Relaxed structures from a DFT study of Ir on Bi's site in SrBi2Ta2O9 (Cmc21)

They can include metastable forms and reference structures, such as a clean host or a free molecule. Learned potentials proposed many of the starting structures, and made any amorphous part.

A periodic cell (Bi15IrO72Sr8Ta16, charge +5, atomic moments summing to 0.9 μB), relaxed in r2SCAN with forces of up to 0.21 eV/Å left:
112
Lattice="0 0 -11.1166 0 11.1055 -5.5583 12.5713 -2.7764 0" pbc="T T T"
O 10.369 8.455 -15.517
O 1.699 8.39 -15.377
O 6.355 8.323 -15.061
O 8.602 4.565 -14.1
O 3.956 7.395 -14.088
Ta 10.449 4.22 -13.958
O 0.02 6.71 -13.995
Ta 2.082 6.984 -13.971
Sr 0.023 9.782 -13.971
Bi 7.519 6.75 -13.503
Bi 4.935 9.481 -13.438
O 10.44 2.739 -12.667
O 2.236 5.5 -12.665
O 10.44 8.29 -12.704
O 1.888 2.812 -12.556
O 10.821 5.544 -12.581
O 1.711 8.32 -12.594
O 6.587 2.708 -12.388
O 6.255 5.416 -12.326
O 6.24 8.189 -12.27
O 3.945 9.417 -11.371
O 12.54 7.178 -11.274
Sr 12.557 -1.362 -11.177
Ta 10.221 1.436 -11.17
O 4.441 1.552 -11.158
Ta 1.846 4.25 -11.191
Sr 12.518 4.267 -11.188
O 0.021 4.453 -11.229
O 8.595 6.596 -11.243
Ta 10.513 6.991 -11.188
Ta 2.067 9.749 -11.199
O 8.379 1.241 -11.109
Ir 6.151 1.429 -11.053
Bi 7.693 4.585 -10.728
Bi 4.964 7.093 -10.678
Bi 7.73 -1.566 -10.613
O 2.108 0.076 -9.856
O 10.468 2.907 -9.935
O 2.274 5.643 -9.92
O 10.508 8.454 -9.912
O 6.383 0.064 -9.768
O 10.78 0.132 -9.838
O 1.858 2.876 -9.814
O 10.858 5.648 -9.805
O 1.701 8.4 -9.832
O 6.566 2.663 -9.729
O 6.252 5.639 -9.55
O 6.25 8.409 -9.513
O 8.576 -1.057 -8.564
O 8.619 4.614 -8.553
O 12.498 -1.536 -8.548
O 0.019 6.713 -8.52
O 3.941 7.495 -8.457
Ta 10.515 -1.349 -8.42
Sr 12.526 1.402 -8.368
Ta 2.208 1.452 -8.4
Ta 10.481 4.221 -8.415
Ta 2.051 7.009 -8.394
Sr 0.015 9.811 -8.387
O 3.997 1.771 -8.143
Bi 7.515 6.767 -7.923
Bi 4.947 9.444 -7.899
Bi 7.673 1.138 -7.783
Bi 4.966 3.913 -7.797
O 10.418 8.284 -7.151
O 2.002 -0.013 -7.112
O 10.437 2.737 -7.149
O 2.128 5.525 -7.14
O 10.788 -0.005 -7.035
O 1.643 2.778 -7.045
O 10.873 5.53 -7.027
O 1.661 8.329 -7.036
O 6.294 -0.149 -6.78
O 6.385 2.683 -6.75
O 6.234 5.483 -6.713
O 6.307 8.284 -6.698
O 3.964 3.802 -5.814
O 3.933 9.269 -5.772
O 8.596 1.066 -5.7
O 12.564 1.668 -5.711
O 8.589 6.604 -5.712
O 12.553 7.234 -5.685
Sr 0.015 1.414 -5.623
Ta 10.5 1.424 -5.625
Ta 2.071 4.174 -5.646
Ta 10.484 6.949 -5.634
Sr 0.007 6.981 -5.595
Ta 2.098 9.765 -5.615
Bi 5.031 1.462 -5.265
Bi 7.517 -1.414 -5.234
Bi 7.609 4.387 -5.241
Bi 4.955 7.133 -5.172
O 2.029 0.085 -4.32
O 10.866 0.096 -4.251
O 1.715 2.849 -4.257
O 10.46 2.869 -4.337
O 2.134 5.63 -4.347
O 10.867 5.628 -4.244
O 6.322 0.061 -4.083
O 6.369 2.809 -4.028
O 6.197 5.529 -3.942
O 8.614 -0.972 -3.076
O 3.998 1.749 -3.103
Bi 7.749 1.127 -2.89
Sr 12.537 1.412 -2.877
O 12.553 -1.479 -2.809
Ta 10.499 -1.34 -2.838
Ta 2.174 1.444 -2.849
Bi 5.193 4.007 -2.626
O 2.119 -0.029 -1.567
O 10.698 0.04 -1.435
O 6.489 0.099 -1.255

A periodic cell (Bi15IrO72Sr8Ta16, charge -1, atomic moments summing to 0.9 μB), relaxed in r2SCAN with forces of up to 0.12 eV/Å left:
112
Lattice="0 0 -11.1166 0 11.1055 -5.5583 12.5713 -2.7764 0" pbc="T T T"
O 10.488 8.372 -15.506
O 1.675 8.33 -15.421
O 6.23 8.51 -15.121
O 8.633 4.538 -14.107
O 3.934 7.356 -14.116
Ta 10.478 4.174 -14.013
O 0.021 6.671 -14.029
Ta 2.102 6.934 -14.006
Sr 0.013 9.735 -14.008
Bi 7.484 6.779 -13.526
Bi 4.979 9.59 -13.537
Bi 4.983 3.893 -13.438
O 10.468 2.698 -12.73
O 2.208 5.437 -12.723
O 10.434 8.245 -12.739
O 1.667 2.713 -12.637
O 10.882 5.5 -12.63
O 1.7 8.262 -12.622
O 6.247 8.233 -12.365
O 6.27 5.433 -12.329
O 6.21 2.598 -12.189
O 8.631 1.013 -11.347
O 0.016 4.404 -11.309
O 8.631 6.565 -11.306
O 3.949 9.318 -11.327
O 0.017 9.971 -11.335
Sr 12.553 -1.429 -11.214
Ta 10.474 1.366 -11.24
O 3.905 3.538 -11.224
Ta 2.084 4.112 -11.225
Sr 0.006 6.917 -11.225
Ta 10.483 6.926 -11.241
Ta 2.095 9.701 -11.239
Bi 7.445 -1.079 -10.762
Bi 5.026 7.149 -10.764
Bi 7.614 4.382 -10.73
Ir 5.059 1.949 -10.523
O 10.448 2.827 -9.951
O 2.135 5.589 -9.952
O 10.492 8.381 -9.953
O 1.967 -0.006 -9.936
O 10.875 0.027 -9.857
O 10.929 5.584 -9.874
O 1.694 8.353 -9.857
O 1.61 2.796 -9.847
O 6.208 0.34 -9.659
O 6.284 5.677 -9.561
O 6.288 8.455 -9.568
O 6.605 3.025 -9.286
O 3.926 1.644 -8.818
O 8.605 -1.017 -8.56
O 8.695 4.674 -8.594
O 3.948 7.29 -8.559
O 12.563 -1.628 -8.463
Ta 10.436 -1.383 -8.459
Ta 2.108 1.381 -8.488
Ta 10.504 4.173 -8.455
O 0.002 6.654 -8.537
Ta 2.107 6.931 -8.459
Sr 12.567 1.36 -8.411
Sr 0.009 9.719 -8.444
Bi 7.492 1.281 -8.041
Bi 5.135 4.054 -8.015
Bi 7.553 6.823 -7.969
Bi 5.014 9.552 -7.993
O 2.169 -0.092 -7.182
O 10.416 2.702 -7.169
O 2.112 5.469 -7.169
O 10.428 8.244 -7.182
O 10.827 -0.053 -7.066
O 1.795 2.703 -7.072
O 10.909 5.483 -7.069
O 1.68 8.254 -7.081
O 6.244 -0.079 -6.826
O 6.316 5.45 -6.81
O 6.251 8.205 -6.786
O 6.284 2.672 -6.713
O 0.006 4.373 -5.777
O 8.64 6.506 -5.79
O 12.55 7.155 -5.792
O 3.924 9.285 -5.776
Sr 0.011 1.389 -5.688
Ta 10.457 1.364 -5.67
O 3.972 3.816 -5.698
Ta 2.131 4.134 -5.673
Sr 0.012 6.894 -5.656
Ta 10.486 6.916 -5.686
Ta 2.089 9.684 -5.682
O 8.626 0.995 -5.634
Bi 7.535 -1.136 -5.221
Bi 5.003 1.602 -5.19
Bi 7.524 4.363 -5.159
Bi 4.998 7.162 -5.191
O 2.11 0.05 -4.391
O 10.512 2.838 -4.385
O 2.09 5.597 -4.378
O 10.921 0.027 -4.295
O 1.687 2.795 -4.301
O 10.897 5.577 -4.293
O 6.249 0.134 -4.034
O 6.28 5.703 -4.015
O 6.262 2.895 -3.919
O 8.644 -0.997 -3.069
O 0.004 1.118 -2.954
O 3.929 1.777 -3.01
Ta 10.472 -1.376 -2.909
Ta 2.085 1.384 -2.888
Sr 0.006 4.161 -2.895
Bi 7.473 1.251 -2.389
O 2.109 -0.104 -1.625
O 10.882 -0.06 -1.514
O 6.319 -0.198 -1.344

A periodic cell (Bi35IrO162Sr18Ta36), relaxed in r2SCAN:
252
Lattice="12.5713 8.3291 0 12.5713 -8.3291 0 0 0 -16.6749" pbc="T T T"
Bi 17.578 -1.171 -16.284
Bi 7.427 -1.075 -16.326
Bi 20.099 1.601 -16.298
Bi 7.585 4.432 -16.293
Bi 17.57 4.385 -16.305
Ir 5.086 1.959 -16.055
O 10.46 -2.7 -15.512
O 14.72 -2.717 -15.513
O 2.03 0.048 -15.52
O 23.033 0.083 -15.518
O 10.436 2.857 -15.517
O 14.682 2.853 -15.513
O 10.89 -5.496 -15.406
O 14.193 -5.508 -15.394
O 10.861 0.054 -15.4
O 14.262 0.05 -15.4
O 10.867 5.608 -15.4
O 14.241 5.594 -15.411
O 6.183 0.359 -15.214
O 6.222 -2.585 -15.112
O 18.849 -2.629 -15.097
O 18.849 0.139 -15.1
O 18.846 2.927 -15.109
O 6.344 2.986 -14.983
O 3.954 1.711 -14.334
O 12.572 -1.627 -14.082
O 8.595 -0.959 -14.089
O 16.511 -0.987 -14.102
O 21.197 1.799 -14.114
O 12.554 3.916 -14.079
O 8.621 4.585 -14.111
O 16.496 4.582 -14.083
O 12.578 -7.182 -14.049
Ta 10.466 -6.917 -14.013
Ta 14.677 -6.93 -14.041
Sr 12.564 -4.144 -13.98
Ta 10.426 -1.36 -14.015
Ta 14.658 -1.372 -14.011
Sr 12.561 1.394 -13.983
Ta 10.468 4.182 -14.004
Ta 14.655 4.185 -14.009
Sr 12.568 6.961 -13.996
Bi 7.489 1.275 -13.56
Bi 7.514 -4.298 -13.525
Bi 17.589 -4.229 -13.455
Bi 4.958 -1.526 -13.519
Bi 20.118 -1.512 -13.516
Bi 17.582 1.241 -13.509
O 14.69 -2.85 -12.736
O 10.439 -2.843 -12.74
O 2.155 -0.07 -12.745
O 23.008 -0.071 -12.744
O 10.436 2.703 -12.734
O 14.676 2.704 -12.739
O 10.868 -5.596 -12.623
O 14.353 -5.611 -12.629
O 14.266 -0.052 -12.617
O 10.865 -0.049 -12.618
O 10.876 5.505 -12.618
O 14.245 5.509 -12.622
O 6.245 -0.062 -12.365
O 6.26 -2.84 -12.342
O 18.842 -2.83 -12.327
O 18.863 -0.063 -12.323
O 6.264 2.715 -12.303
O 18.834 2.713 -12.328
O 8.611 -4.531 -11.337
O 16.535 -4.489 -11.289
O 12.577 -3.932 -11.326
O 3.935 -1.773 -11.332
O 21.188 -1.764 -11.334
O 8.611 1.004 -11.268
O 16.511 1.014 -11.327
O 12.57 1.636 -11.303
O 12.569 7.208 -11.315
Sr 12.578 -6.932 -11.224
Ta 10.458 -4.17 -11.237
Ta 14.67 -4.167 -11.226
Sr 12.561 -1.395 -11.215
Ta 23.037 -1.393 -11.234
Ta 10.449 1.373 -11.229
Ta 14.655 1.381 -11.229
Sr 12.563 4.154 -11.206
Ta 14.655 6.939 -11.233
Bi 7.522 -1.18 -10.779
Bi 17.587 4.358 -10.752
Bi 17.584 -1.186 -10.726
Bi 5.015 1.591 -10.726
Bi 20.103 1.585 -10.744
Bi 7.541 4.352 -10.711
O 10.468 -2.696 -9.963
O 14.665 -2.692 -9.957
O 2.108 0.087 -9.962
O 23.024 0.083 -9.962
O 10.455 2.86 -9.961
O 14.677 2.861 -9.959
O 10.866 -5.493 -9.848
O 14.268 -5.495 -9.844
O 10.883 0.055 -9.839
O 14.26 0.058 -9.838
O 10.871 5.614 -9.844
O 14.257 5.614 -9.842
O 6.292 -2.669 -9.56
O 6.256 0.108 -9.569
O 18.833 -2.669 -9.543
O 18.865 0.11 -9.543
O 6.299 2.874 -9.521
O 18.833 2.887 -9.55
O 8.617 -0.99 -8.572
O 16.509 -0.995 -8.557
O 21.188 1.783 -8.561
O 8.617 4.552 -8.566
O 12.563 -7.177 -8.527
Ta 10.463 -6.921 -8.457
O 12.567 -1.63 -8.518
Ta 10.461 -1.369 -8.457
O 3.94 1.776 -8.535
O 12.561 3.924 -8.525
Ta 10.47 4.179 -8.454
Ta 14.663 4.18 -8.452
O 16.508 4.557 -8.549
Ta 14.661 -6.924 -8.449
Sr 12.56 -4.15 -8.431
Ta 14.658 -1.372 -8.45
Sr 12.563 1.401 -8.432
Sr 12.561 6.958 -8.429
Bi 7.532 -4.323 -7.973
Bi 5.02 -1.56 -7.981
Bi 20.099 -1.554 -7.952
Bi 7.532 1.219 -7.966
Bi 17.594 1.228 -7.957
Bi 17.591 -4.332 -7.943
O 10.441 -2.851 -7.185
O 14.681 -2.85 -7.177
O 2.099 -0.077 -7.184
O 23.013 -0.072 -7.181
O 10.451 2.7 -7.181
O 14.677 2.7 -7.183
O 10.866 -5.601 -7.064
O 14.255 -5.602 -7.064
O 10.87 -0.056 -7.063
O 14.258 -0.052 -7.059
O 10.863 5.503 -7.065
O 14.252 5.5 -7.063
O 6.286 -2.865 -6.782
O 18.829 -2.86 -6.763
O 6.26 -0.091 -6.795
O 18.862 -0.081 -6.766
O 18.837 2.696 -6.773
O 6.296 2.692 -6.739
O 8.614 -4.541 -5.773
O 16.507 -4.546 -5.775
O 12.562 -3.915 -5.75
O 3.936 -1.772 -5.78
O 21.181 -1.782 -5.769
O 8.622 0.988 -5.782
O 16.512 1.02 -5.774
O 12.562 1.63 -5.75
Sr 12.555 -6.951 -5.655
Ta 10.461 -4.171 -5.676
Ta 14.658 -4.177 -5.67
Ta 23.029 -1.399 -5.675
Ta 10.467 1.372 -5.674
Ta 14.66 1.373 -5.671
Sr 12.557 4.152 -5.653
Ta 14.66 6.925 -5.677
O 12.556 7.183 -5.744
Sr 12.569 -1.399 -5.648
Bi 7.529 -1.199 -5.194
Bi 17.587 -1.206 -5.182
Bi 5.007 1.564 -5.185
Bi 20.107 1.573 -5.186
Bi 7.509 4.345 -5.157
Bi 17.591 4.342 -5.198
O 10.465 -2.698 -4.399
O 14.679 -2.705 -4.392
O 2.099 0.075 -4.408
O 23.014 0.078 -4.4
O 10.437 2.85 -4.406
O 14.656 2.849 -4.404
O 10.866 -5.498 -4.286
O 14.248 -5.503 -4.289
O 10.893 0.049 -4.283
O 14.268 0.046 -4.28
O 10.856 5.601 -4.287
O 14.257 5.603 -4.286
O 6.288 -2.682 -3.997
O 18.81 -2.67 -3.987
O 6.256 0.107 -4.028
O 18.866 0.101 -3.989
O 18.831 2.877 -3.997
O 6.255 2.878 -3.926
O 12.558 -7.19 -2.969
O 8.632 -0.99 -3.022
O 16.514 -0.98 -3.008
O 3.924 1.766 -3.019
O 21.183 1.78 -3.002
O 12.551 3.918 -2.975
O 8.602 4.537 -2.988
O 16.503 4.512 -3.014
Ta 10.454 -6.922 -2.896
Ta 14.646 -6.936 -2.898
Sr 12.563 -4.158 -2.878
O 12.59 -1.649 -2.939
Ta 10.466 -1.369 -2.893
Ta 14.677 -1.386 -2.881
Sr 12.573 1.396 -2.871
Ta 10.455 4.174 -2.898
Ta 14.655 4.172 -2.899
Sr 12.55 6.944 -2.881
Bi 7.508 -4.322 -2.411
Bi 4.99 -1.569 -2.438
Bi 20.066 -1.578 -2.413
Bi 7.471 1.216 -2.364
Bi 17.596 1.221 -2.41
Bi 17.549 -4.438 -2.331
O 10.463 -2.853 -1.618
O 14.796 -2.887 -1.608
O 2.088 -0.085 -1.628
O 23 -0.071 -1.619
O 10.456 2.698 -1.623
O 14.666 2.688 -1.626
O 10.875 -5.599 -1.506
O 14.259 -5.606 -1.513
O 10.879 -0.053 -1.502
O 14.269 -0.069 -1.491
O 10.844 5.497 -1.509
O 14.243 5.49 -1.513
O 6.265 -0.19 -1.317
O 6.246 -2.902 -1.228
O 18.83 -2.916 -1.204
O 18.847 -0.108 -1.212
O 18.839 2.673 -1.218
O 6.182 2.572 -1.06
O 8.624 -4.55 -0.208
O 12.608 -3.911 -0.191
O 3.918 -1.802 -0.232
O 21.179 -1.787 -0.185
O 8.618 1.007 -0.237
O 16.513 1.007 -0.207
O 12.562 1.629 -0.18
O 12.537 7.168 -0.213
Sr 12.556 -6.961 -0.099
O 16.498 -4.791 -0.068
Ta 10.458 -4.172 -0.115
Ta 14.651 -4.2 -0.101
Sr 12.56 -1.393 -0.083
Ta 10.465 1.382 -0.119
Ta 14.664 1.379 -0.111
Sr 12.55 4.155 -0.097
Ta 10.469 6.931 -0.117
Ta 14.656 6.923 -0.125

A periodic cell (Bi35IrO162Sr18Ta36, charge +4), relaxed in r2SCAN with forces of up to 0.10 eV/Å left:
252
Lattice="12.5713 8.3291 0 12.5713 -8.3291 0 0 0 -16.6749" pbc="T T T"
Bi 7.682 -1.8 -16.617
O 4.742 0.516 -16.523
Bi 17.563 -1.223 -16.257
Bi 20.036 1.514 -16.331
Bi 17.527 4.285 -16.273
Bi 7.701 4.538 -16.326
Ir 4.933 2.175 -16.187
O 10.534 -2.696 -15.496
O 14.714 -2.717 -15.516
O 2.121 0.035 -15.513
O 23.058 0.078 -15.496
O 14.75 2.847 -15.505
O 10.475 2.861 -15.516
O 10.868 -5.5 -15.4
O 14.157 -5.499 -15.428
O 14.315 0.047 -15.387
O 10.878 0.056 -15.376
O 10.91 5.596 -15.393
O 14.249 5.585 -15.412
O 6.274 -2.613 -15.22
O 18.879 -2.689 -15.115
O 18.86 0.097 -15.106
O 6.246 2.821 -15.112
O 18.82 2.845 -15.081
O 3.934 1.972 -14.447
O 12.646 -7.186 -14.057
Ta 14.618 -6.931 -14.051
O 12.626 -1.614 -14.056
O 8.597 -1.012 -14.097
O 16.55 -1.033 -14.13
O 12.599 3.899 -14.064
O 8.645 4.578 -14.136
O 16.532 4.587 -14.126
Ta 10.424 -1.357 -14.001
Ta 14.674 -1.378 -13.989
Sr 12.596 1.375 -13.991
Ta 23.009 1.403 -14
O 21.183 1.743 -14.019
Ta 10.491 4.172 -14.002
Ta 14.655 4.171 -14.005
Sr 12.588 6.945 -13.992
Sr 12.547 -4.13 -13.949
Bi 7.545 -4.38 -13.491
Bi 20.13 -1.535 -13.484
Bi 17.603 1.211 -13.503
Bi 4.935 -1.649 -13.415
Bi 17.576 -4.247 -13.272
Bi 7.681 1.202 -13.277
O 2.249 -0.042 -12.754
O 10.488 -2.853 -12.729
O 14.743 -2.858 -12.73
O 23.083 -0.072 -12.733
O 10.433 2.693 -12.749
O 14.712 2.706 -12.716
O 10.902 -5.606 -12.624
O 14.387 -5.606 -12.635
O 10.875 -0.057 -12.616
O 14.324 -0.042 -12.597
O 10.902 5.499 -12.612
O 14.296 5.515 -12.634
O 6.263 -0.102 -12.383
O 6.273 -2.923 -12.331
O 18.865 -2.818 -12.258
O 18.877 -0.085 -12.307
O 6.351 2.708 -12.27
O 18.843 2.666 -12.297
O 3.972 -1.793 -11.389
O 8.633 1.035 -11.373
O 8.624 -4.539 -11.344
O 16.571 -4.48 -11.296
O 12.622 -3.948 -11.323
O 21.214 -1.736 -11.326
O 16.562 1.039 -11.257
O 12.551 1.642 -11.314
O 12.64 7.202 -11.329
Sr 12.59 -6.934 -11.201
Ta 10.464 -4.183 -11.231
Ta 14.657 -4.169 -11.208
Ta 2.097 -1.38 -11.225
Sr 12.58 -1.406 -11.21
Ta 10.563 1.389 -11.209
Ta 14.728 1.371 -11.211
Sr 12.615 4.171 -11.199
Ta 10.486 6.925 -11.228
Bi 7.537 -1.29 -10.681
Bi 17.615 -1.234 -10.692
Bi 20.117 1.516 -10.728
Bi 17.604 4.264 -10.71
Bi 5.035 1.539 -10.643
Bi 7.589 4.321 -10.643
O 10.496 -2.715 -9.959
O 14.684 -2.692 -9.951
O 2.163 0.087 -9.959
O 23.082 0.071 -9.953
O 10.449 2.864 -9.961
O 14.677 2.856 -9.948
O 10.885 -5.502 -9.845
O 14.316 -5.5 -9.834
O 10.86 0.058 -9.835
O 14.266 0.06 -9.834
O 10.906 5.612 -9.845
O 14.326 5.617 -9.837
O 6.298 -2.722 -9.537
O 18.854 -2.693 -9.501
O 6.278 0.066 -9.544
O 18.894 0.071 -9.518
O 18.854 2.834 -9.533
O 6.334 2.855 -9.492
O 8.623 -1.052 -8.587
O 12.606 -7.173 -8.516
O 12.568 -1.632 -8.519
O 16.525 -1.015 -8.532
O 3.98 1.754 -8.542
O 21.206 1.752 -8.538
O 12.579 3.928 -8.525
O 16.545 4.513 -8.51
O 8.645 4.557 -8.544
Ta 10.483 -6.932 -8.447
Sr 12.579 -4.165 -8.411
Ta 10.486 -1.391 -8.439
Ta 14.673 -1.378 -8.435
Ta 2.114 1.393 -8.429
Sr 12.592 1.392 -8.399
Ta 10.507 4.176 -8.438
Ta 14.69 4.171 -8.435
Sr 12.587 6.955 -8.417
Bi 17.589 1.21 -7.971
Bi 7.56 -4.365 -7.944
Bi 17.623 -4.347 -7.91
Bi 5.019 -1.588 -7.931
Bi 20.134 -1.564 -7.938
Bi 7.567 1.2 -7.92
O 10.447 -2.857 -7.162
O 14.677 -2.855 -7.162
O 2.138 -0.086 -7.174
O 23.045 -0.073 -7.164
O 10.475 2.695 -7.176
O 14.688 2.692 -7.166
O 10.878 -5.605 -7.06
O 14.299 -5.605 -7.051
O 10.869 -0.062 -7.063
O 14.271 -0.057 -7.053
O 10.877 5.503 -7.056
O 14.278 5.497 -7.059
O 6.291 -0.128 -6.758
O 18.87 -0.091 -6.758
O 18.834 2.669 -6.768
O 6.309 -2.885 -6.748
O 18.865 -2.869 -6.737
O 6.338 2.675 -6.722
O 8.616 -4.576 -5.766
O 3.959 -1.783 -5.761
O 8.634 0.977 -5.776
O 16.529 0.974 -5.767
O 16.532 -4.536 -5.718
Ta 10.464 -4.187 -5.665
Ta 14.68 -4.188 -5.655
O 12.559 -3.934 -5.72
O 21.199 -1.772 -5.729
Sr 12.586 -1.41 -5.65
Ta 10.484 1.367 -5.662
Ta 14.682 1.364 -5.657
O 12.577 1.615 -5.729
Ta 10.483 6.915 -5.665
Ta 14.67 6.917 -5.664
O 12.583 7.177 -5.746
Sr 12.57 -6.954 -5.649
Sr 12.584 4.143 -5.642
Bi 7.535 -1.233 -5.193
Bi 17.583 -1.227 -5.217
Bi 20.097 1.486 -5.244
Bi 7.575 4.314 -5.18
Bi 17.583 4.315 -5.223
Bi 5.049 1.526 -5.14
O 10.433 -2.717 -4.363
O 14.673 -2.715 -4.379
O 2.077 0.067 -4.387
O 23.057 0.061 -4.372
O 10.442 2.841 -4.396
O 14.707 2.841 -4.39
O 10.853 -5.515 -4.271
O 14.252 -5.517 -4.277
O 10.892 0.036 -4.279
O 14.284 0.033 -4.27
O 10.895 5.594 -4.285
O 14.282 5.593 -4.284
O 6.31 -2.755 -3.983
O 18.821 -2.724 -3.98
O 18.883 0.028 -3.992
O 6.277 0.051 -3.974
O 18.815 2.807 -4.033
O 6.299 2.89 -3.943
O 16.544 -1.041 -2.991
O 21.168 1.731 -3.02
O 3.945 1.763 -3.048
O 12.579 3.901 -2.98
O 8.639 4.564 -2.998
O 16.521 4.562 -2.968
O 12.546 -7.15 -2.887
Sr 12.545 -4.18 -2.918
O 12.577 -1.658 -2.926
Ta 10.52 -1.374 -2.88
Ta 14.695 -1.385 -2.883
O 8.652 -0.927 -2.901
Ta 2.113 1.39 -2.891
Sr 12.594 1.393 -2.862
Ta 23.024 1.384 -2.896
Ta 10.483 4.168 -2.893
Ta 14.665 4.168 -2.886
Sr 12.578 6.955 -2.892
Bi 7.515 -4.467 -2.567
Bi 17.619 -4.293 -2.546
Bi 20.103 -1.563 -2.476
Bi 4.993 -1.652 -2.432
Bi 17.582 1.15 -2.393
Bi 7.576 1.034 -2.273
O 14.779 -2.879 -1.608
O 10.445 -2.826 -1.577
O 2.116 -0.096 -1.621
O 22.985 -0.067 -1.586
O 10.488 2.705 -1.605
O 14.704 2.695 -1.61
O 10.773 -5.573 -1.476
O 14.318 -5.6 -1.495
O 14.295 -0.07 -1.496
O 10.916 -0.038 -1.495
O 10.877 5.505 -1.504
O 14.21 5.493 -1.519
O 6.312 -2.992 -1.253
O 18.893 -2.94 -1.268
O 6.427 -0.385 -1.174
O 18.894 -0.12 -1.183
O 18.864 2.622 -1.243
O 6.036 2.594 -1.068
O 3.909 -1.957 -0.29
O 12.586 -3.881 -0.225
O 8.647 0.975 -0.24
O 16.545 0.969 -0.221
O 12.612 1.61 -0.151
O 12.555 7.186 -0.186
Sr 12.537 -6.971 -0.132
O 8.538 -4.291 -0.073
Ta 10.396 -4.176 -0.097
Ta 14.482 -4.148 -0.114
O 21.211 -1.834 -0.137
Sr 12.561 -1.337 -0.059
Ta 10.468 1.37 -0.103
Ta 14.686 1.37 -0.105
Sr 12.571 4.128 -0.1
Ta 10.531 6.925 -0.108
Ta 14.685 6.897 -0.131
O 16.521 -4.678 -0.042
